DFT results

Crystal	Symmetry	Case	measured	Theory	Remark	Result
SnGeSSe	-	2D sheet, uniaxial Δa/a_0 = +2% at fixed transverse dimensions, with a the shortest lattice vector	-	WC	-	directionally averaged hole effective mass (harmonic mean) 0.232 m_0
BiNi2GaO6	R3, #146	-	-	PBE+U	-	mean atomic volume 11.3 Å3/atom
Ta2O4Se	C2/m, #12	P = 6 GPa	-	GGA-PBE	-	mean atomic volume 20.1 Å3/atom
MnFe5Sn2Ge2	Cm	-	-	RPBE	-	electronic DOS in a window of about ±0.2 eV centered on the Fermi energy 0.540 states/eV per atom; spin polarisation in the vicinity of the Fermi level -4.77 %; maximum spin magnetic moment on a single atom 2.254 μ_B
HfSiCSn	P3m1	-	-	GGA-PBE	doubtful: the cell's symmetry or starting geometry may have kept it from a lower structure	mean atomic volume 19.0 Å3/atom
HfZrO4	Pban, #50	under biaxial strain of +2% in the (100) plane	-	GGA-PBE	-	strain energy per atom 9.504 meV per atom; average in-plane stress (σ_xx + σ_yy)/2 (tensile > 0) 6.566 GPa
InGaNSb	Cm, #8	-	-	GGA-PBEsol	-	electronic DOS in a window of about ±0.2 eV centered on the Fermi energy 0.372 states/eV per atom; average band velocity magnitude at E_F 5.994 10⁵ m/s
BaSnZr2O6	Pmm2, #25	-	-	rSCAN	doubtful: it includes the strain energy of another functional's geometry	enthalpy of formation -3.15 eV atom⁻¹
Sr2BiNbO6	P4/mmm, #123	-	-	r²SCAN+rVV10	-	electronic DOS in a window of about ±0.2 eV centered on the Fermi energy 0.122 states/eV per atom
Ta2O5	Cmmm	-2% uniaxial strain along [010]	unstrained Ta2O5 (Pmmm): volume = 12.73 Å³/atom (diffraction)	PET-OMAD-S (machine-learned potential)	-	mean atomic volume 13.7 Å3/atom
ZrHf2SSe5	P3m1, #156	-0.5% [0001] uniaxial strain	-	rVV10	-	calculated lowest direct band-gap energy E_dir 1.089 eV
Sc2MgHfO6	R-3, #148	P = 3 GPa	-	rSCAN	doubtful	electron effective mass m* 1.42 m_0